Task: estimate the HSE result for Ru4Ni3PdP4 in P-43m, cubic.
Answer: E_form -0.63 eV atom⁻¹

Q: What does HSE give for Sr2MgBN3 in P4/mmm, tetragonal?
A: The computed band gap E_g is 1.31 eV.

Q: What does GGA-PBEsol give for BeZn3S4 in R3m, rhombohedral (+2.4% uniaxial strain along [1-100], other dimensions held)?
A: The lowest zone-centre optic mode frequency (negative when imaginary) is 59.66 cm-1, the ε_∞ (isotropic average) is 5.887 and the n_∞ (orientational average) is 2.426.

Q: What does CHGNet 0.3.0 (machine-learned potential) give for Rb2CsKAg4S4 in C2/m, monoclinic?
A: The lowest zone-centre optic mode frequency (negative when imaginary) is 29.93 cm-1.

Task: estimate the AM05 result for Hf3TiS8 in C2/m.
Answer: E_form -1.31 eV atom⁻¹

Q: What does GGA-PBEsol give for ZnMg3SeS3 in Pmm2, orthorhombic?
A: The ε_∞ (isotropic average) is 4.766 and the n_∞ (orientational average) is 2.183.

Task: estimate the r²SCAN result for MgHgSn2As3P in P1, triclinic (+2.25% biaxial strain in the (001) plane) (remark: without LO-TO splitting).
Answer: highest phonon wavenumber at q = 0 (without LO–TO splitting) 330 cm-1

Q: What does r²SCAN give for GeO2 in Fddd, orthorhombic?
A: The V/N is 10.4 Å^3/atom.
As measured, GeO2 (P42/mnm) has a volume of 9.26 Å³/atom (diffraction).

Task: estimate the r²SCAN result for Zn5NiO6 in C2/m.
Answer: lowest zone-centre optic mode frequency (negative when imaginary) 138.8 cm-1

Task: estimate the BLYP result for Mo3W5 in Cmmm.
Answer: mean density of states in a window of roughly ±0.2 eV centred on E_F 0.482 states/eV per atom

Q: What does PET-OMat-S (machine-learned potential) give for SnGe4C7 in P3m1 (remark: without LO-TO splitting)?
A: The highest phonon wavenumber at q = 0 (without LO–TO splitting) is 1051 cm-1.

Q: What does HSE give for Cs3NaMoWO8 in P3m1, trigonal (+1% biaxial strain in the (0001) plane)?
A: The computed band gap E_g is 6.21 eV.

Task: estimate the r²SCAN result for δ-AuSn (-1% uniaxial strain along [0001]).
Answer: unit-cell edge length a 4.371 angstrom, unit cell dimension c 5.526 angstrom, D_calc 11.47 g/cm3, avg. NN distance r_NN 2.820 angstrom, shortest center-to-vertex distance in the Au coordination polyhedron 2.763 angstrom and maximum first-shell bond length around gold 2.877 angstrom
Measurements on unstrained AuSn (NiAs type, P63/mmc) find a = 4.314, c = 5.512 Å. Measurements on unstrained AuSn (P63/mmc) find a density of 11.833 g/cm³ (287.8 K, specific gravity of alloy at this composition).

Task: estimate the r²SCAN result for YVSe4 in I41/a, tetragonal.
Answer: V/N 25.2 Å^3/atom

Task: estimate the DFT-LDA result for NaMnSb in P4/nmm, tetragonal (-1.5% uniaxial strain along [100]).
Answer: maximum site-projected spin moment 4.482 Bohr magnetons
When unstrained NaMnSb (PbFCl type, P4/nmm) is measured, the ordered moment is 4.08 μB (for Mn, extrapolated to 0 K).

Task: estimate the GGA-PBEsol result for Y3InN in Pm-3m, cubic.
Answer: mean density of states in a window of roughly ±0.4 eV centred on E_F 0.382 states/eV per atom, G_VRH 70.10 GPa, E_Hill 168.5 GPa, C11 193.7 GPa, C12 44.55 GPa and C44 67.28 GPa

Q: What does r²SCAN give for MgBe2Sb2 in P-3m1, trigonal?
A: The E_form is -0.03 eV atom⁻¹.

Task: estimate the GGA-PBEsol result for Al2Ga2Sb3As in P3m1, trigonal (remark: without LO-TO splitting).
Answer: highest phonon wavenumber at q = 0 (without LO–TO splitting) 349 cm-1

Q: What does vdW-DF give for RbCdP in P63/mmc, hexagonal?
A: The lowest zone-centre optic mode frequency (negative when imaginary) is 48.67 cm-1.

Q: What does PET-OMAD-S (machine-learned potential) give for TaV2SiC4 in P3m1, trigonal?
A: The lowest zone-centre optic mode frequency (negative when imaginary) is 77.24 cm-1.

Q: What does vdW-DF-cx give for Rb2AsCl5 in I4mm?
A: The computed band gap E_g is 3.06 eV.

Task: estimate the HSE result for LaLuP2 in R-3m, rhombohedral (remark: doubtful: it includes the strain energy of another functional's geometry).
Answer: E_form -1.75 eV atom⁻¹

Task: estimate the PET-OMAD-S (machine-learned potential) result for In4NAs3 in Pmm2, orthorhombic.
Answer: E_form -0.05 eV atom⁻¹

Q: What does SG4 give for Zr3Mo3N4 in R32, rhombohedral?
A: The computed band gap E_g is 0.00 eV.

Q: What does GGA-PBEsol give for RbAlIn2Cl6 in R3, rhombohedral?
A: The electron band mass is 1.45 m₀.

Task: estimate the HSE result for Ba4PtP in P2/m, monoclinic (+0.5% biaxial strain in the (010) plane).
Answer: mean density of states in a window of roughly ±0.2 eV centred on E_F 0.526 states/eV per atom

Q: What does MACE-MPA-0 (machine-learned potential) give for PtPdSi in P4/nmm, tetragonal?
A: The lowest zone-centre optic mode frequency (negative when imaginary) is -46.78 cm-1.

Q: What does SCAN give for NbAl2 in P6/mmm, hexagonal?
A: The mean density of states in a window of roughly ±0.4 eV centred on E_F is 0.619 states/eV per atom.

Task: estimate the rVV10 result for HgAlSBr in P3m1, trigonal.
Answer: bulk elastic modulus 23 GPa

Task: estimate the r²SCAN result for HfTiN2O in I4mm.
Answer: computed band gap E_g 1.40 eV

Task: estimate the GGA-PBEsol result for Na4Be4As3P in I4mm, tetragonal.
Answer: static k value 13.5

Task: estimate the SevenNet-0 (machine-learned potential) result for Mn3CoB2 in Fmm2, orthorhombic (remark: doubtful: the cell and its end members may not have kept one structure).
Answer: E_mix (ref. Mn2B and Co2B, both I4/mcm) 20.59 meV per atom